Calculated properties

Formula, Space group, Case, experiment, Theory, Remark, Result
CdPb2SnTe4 (11-20), R3m, slab thickness = 4.5 Å, -, HSE06, -, computed band gap 1.62 eV
Ti5NbCN5, P3m1, "neutral C vacancy, 48-atom cell", -, r2SCAN, -, mean outward displacement of first-shell atoms from the defect site 0.081 Å; maximum displacement of a host atom from its unrelaxed position 0.123 Å
Nb6Mn3O11, P-3m1, "neutral Nb interstitial, 40-atom cell", -, PBEsol, "not the ground state; doubtful: the moment doesn't fit the electron count, so bands are partly filled on this k-mesh", net magnetic moment of the simulation cell (spin only) 28.29 Bohr magnetons; maximum spin magnetic moment on a single atom 4.170 Bohr magnetons
aluminum tetraoxycarbide, Cmc21, "platinum on the aluminum site (site 1 of 3), 1 of 24 replaced", -, M06-SX, -, computed occupied-unoccupied gap 1.962 eV; net magnetic moment of the simulation cell (spin only) 1 Bohr magnetons; maximum spin magnetic moment on a single atom 0.405 Bohr magnetons
Sc3SiSe, P21/m, -, -, optB86b-vdW, doubtful: it includes the strain energy of another functional's geometry, heat of formation -0.99 eV/atom
Nb6WRh, I4/mmm, "neutral W vacancy, 32-atom cell, from the pure elements", -, HSE06, doubtful: it includes the strain energy of another functional's geometry, defect formation enthalpy ΔH_f 2.42 eV
CHf2N4 (11-20), P-3m1, slab thickness = 5.3 Å, -, HSE06, -, surface energy σ 1.41 J m⁻²
Pt7Cu, Fm-3m, -, -, AM05, -, "near-Fermi-level density of states (DOS, window half-width ≈ 0.4 eV) 1.177 states/eV per atom"
calcium hydride, Fm-3m, -, "CaH2 (Pnma): volume 12.23 Å³/atom (293 K, diffraction)", TM, -, V/N 13.0 Å^3/atom
CuNbRu, I4mm, "tantalum on the niobium site, 1 of 9 replaced", -, HSE06, -, "near-Fermi-level density of states (DOS, window half-width ≈ 0.4 eV) 0.386 states/eV per atom"
Au2GaLaSi (100), P4/nmm, slab thickness = 4.3 Å, -, r2SCAN, -, average nearest-neighbor distance 2.620 Å; separation of the film's two opposite outermost atomic planes 2.625 Å; shortest nearest-neighbor distance 2.429 Å
AsGaIn2P2 (010), Cm, slab thickness = 6.1 Å, -, HSE03, -, computed lowest direct bandgap 1.414 eV
CHf6N, P-31c, -, -, r2SCAN, -, "near-Fermi-level density of states (DOS, window half-width ≈ 0.4 eV) 0.667 states/eV per atom"
Pb2Bi2S3Po2, P-3m1, -, -, HSE06, -, computed largest energy gap near the Fermi level 0.627 eV; computed occupied-unoccupied gap 0.627 eV
HfNi2Si3Ti2, Pm, -, -, r2SCAN, -, a-axis length 4.683 Å; b-axis lattice constant 3.699 Å; lattice parameter c 6.725 Å
AuHf3Sb2Zr3, P-62m, -, -, PBEsol, -, c33 173.3 GPa; c44 80.57 GPa; polycrystalline Poisson's ratio ν (Hill average) 0.284; longitudinal sound speed in the polycrystalline material 4.506 km/s; transverse sound velocity v_t of the polycrystalline aggregate 2.475 km/s; Debye temperature (elastic) 296.5 K
AlBa2PSi (010), P21/m, slab thickness = 4.3 Å, -, HSE12, -, computed band gap 0.93 eV
BaIr, R-3m, "neutral Ba vacancy, 28-atom cell", -, r2SCAN, doubtful, "near-Fermi-level density of states (DOS, window half-width ≈ 0.4 eV) 0.754 states/eV per atom; net magnetic moment of the simulation cell (spin only) 11.98 Bohr magnetons"
AsNiSb, Pmn21, "neutral nickel-on-arsenic antisite, 24-atom cell, μ_i = μ_i(pure element)", -, HSE06, doubtful: it includes the strain energy of another functional's geometry, defect formation enthalpy ΔH_f 1.64 eV
Cr5Co, Cmmm, "(100) surface, 5.9 Å film", -, PBEsol, doubtful, work function φ 4.97 eV
OSc3Zn, Pm-3m, -, -, PBEsol, -, "near-Fermi-level density of states (DOS, window half-width ≈ 0.4 eV) 0.490 states/eV per atom"
bismuth monoiodide, P-1, -, BiI (C2/m): band gap 0.09 eV (ARPES), r2SCAN+rVV10, -, computed largest energy gap near the Fermi level 0.892 eV; computed occupied-unoccupied gap 0.892 eV
TaCrB4, P6/mmm, "Co substituting for Cr, 1 in 4", -, r2SCAN, doubtful, "near-Fermi-level density of states (DOS, window half-width ≈ 0.4 eV) 0.246 states/eV per atom; spin polarization near E_F -7.65 %; net magnetic moment of the simulation cell (spin only) 9.207 Bohr magnetons; maximum spin magnetic moment on a single atom 2.457 Bohr magnetons"
Mg6Pd2Zn (11-20), P-3m1, slab thickness = 6.9 Å, -, PBEsol, -, surface energy σ 0.92 J m⁻²